vdW-DF-cx run on alpha-RuI₃ [R-3, #148] finished: volume = 31.2 Å³ per atom
PET-MAD-S 1.6 (machine-learned potential) run on B₁₃P₂ [R-3m, #166] finished: volume = 9.0 Å³ per atom
PBEsol run on Au5Co [Cmmm], spins alternating (010) planes finished: volume = 16.1 Å³ per atom
r2SCAN+rVV10 run on BaSrZr₂O₆ [P4/mmm, #123] finished: volume = 14.5 Å³ per atom
PBEsol run on VCd₃ [Pm-3m, #221], uniaxial [110] strain of -1% (remark: not the ground state; doubtful: the cells may be in different spin or electronic states, so their differences needn't come from the stated change) finished: volume = 18.0 Å³ per atom
PBEsol run on Ba₂Ca₂LiZn [Amm2, #38] finished: volume = 38.1 Å³ per atom
optB88-vdW run on Ga₅PAs₄ [Imm2, #44] finished: volume = 23.4 Å³ per atom
HSE06 run on MgAl₂O₄ [Cmce, #64] finished: volume = 10.3 Å³ per atom; vs observed: MgAl2O4 (Fd-3m): volume = 9.87 Å³/atom (diffraction)
MACE-MPA-0 (machine-learned potential) run on MgCu₂TiS₄ [I-4, #82] finished: volume = 20.1 Å³ per atom
B3PW91 run on Li2MoSe4 [Fd-3m] finished: volume = 23.7 Å³ per atom
vdW-DF-cx run on Ni, uniaxial [111] strain of -0.75% finished: volume = 10.5 Å³ per atom; vs observed: unstrained Ni (Fm-3m): volume = 10.94 Å³/atom (diffraction)
r2SCAN run on TiO [P-62m, #189] finished: volume = 10.3 Å³ per atom; vs observed: TiO (Fm-3m): volume = 9.89 Å³/atom (diffraction)
PET-OMat-S (machine-learned potential) run on PMCA Ag₂ZnSnS₄ [P-42m, #111], P-42m configuration, 67% heteroatomic pairs finished: volume = 23.5 Å³ per atom
rVV10 run on CH₃N₃O₂Se [P-1, #2] finished: volume = 11.8 Å³ per atom
r2SCAN run on PdB₂SiO₆ [R-3, #148] finished: volume = 8.8 Å³ per atom
PET-OMat-S (machine-learned potential) run on Nb2CoCu [I4/mmm] finished: volume = 14.8 Å³ per atom
r2SCAN run on Ta₅VCr₂ [I4/mmm, #139], biaxially strained by +1.5% in the (110) plane finished: volume = 16.0 Å³ per atom
PBEsol run on CsRbH₂ [P4/mmm, #123], biaxially strained by -1.2% in the (110) plane finished: volume = 23.5 Å³ per atom
r2SCAN+D3(BJ) run on Al6Te2Se3S [P3m1], +2% biaxial strain in the (0001) plane finished: volume = 27.0 Å³ per atom
r2SCAN+D3(BJ) run on HfSn3S6Se2 [P3m1], +1.5% biaxial strain in the (10-10) plane finished: volume = 24.3 Å³ per atom
r2SCAN run on Ba₃SnS₄ [P4/mmm, #123] finished: volume = 31.2 Å³ per atom
HSE06 run on AuInGeSe₂S₂ [C2, #5], uniaxial [100] strain of -0.8% finished: volume = 24.7 Å³ per atom
PET-OMat-S (machine-learned potential) run on Pt7Cu [Fm-3m], +3% biaxial strain in the (001) plane finished: volume = 15.4 Å³ per atom; vs observed: unstrained Pt7Cu (Fm-3m): volume = 14.77 Å³/atom (diffraction)
MACE-MPA-0 (machine-learned potential) run on Li₂ScRuO₆ [Fm-3m, #225] finished: volume = 12.2 Å³ per atom
PET-MAD-S 1.6+D3(BJ) (machine-learned potential) run on Sc3Ga2N5 [I-4m2], -3.6% biaxial strain in the (001) plane finished: volume = 12.6 Å³ per atom
PBEsol run on Ir₅Ni₄ [I4/mmm, #139] finished: volume = 12.7 Å³ per atom
HSE06 run on AgCuMgSiS₄ [I-4, #82] finished: volume = 20.2 Å³ per atom
HSE06 run on Au₄CuIn₄ [I-42m, #121] finished: volume = 20.7 Å³ per atom
PBEsol run on BaRhO6Br [P312] finished: volume = 14.5 Å³ per atom
r2SCAN+D3(BJ) run on Hf₂NbSnS₈ [P2/m, #10], uniaxial [001] strain of -1% finished: volume = 21.7 Å³ per atom
LDA run on W₂RuCo₅ [Amm2, #38], uniaxial [010] strain of -3% finished: volume = 11.3 Å³ per atom
PBEsol run on CaAlF₅ [Immm, #71] finished: volume = 13.4 Å³ per atom; vs observed: CaAlF5 (C2/c): volume = 13.09 Å³/atom (diffraction)